Computed values

Within optB88-vdW, 4H-SiC in P63mc is found to have an average volume per atom of 10.5 Å3/atom. In the lab, SiC (24-layer polytype, R3m) shows a volume of 10.37 Å³/atom (diffraction).
α-quartz silicon dioxide in P3₂21 (-3% isotropic strain within the (0001) plane) was studied in Tersoff (force field), where its average volume per atom equals 13.3 Å3/atom. When unstrained SiO2 (P3121) is measured, the volume is 12.58 Å³/atom (diffraction).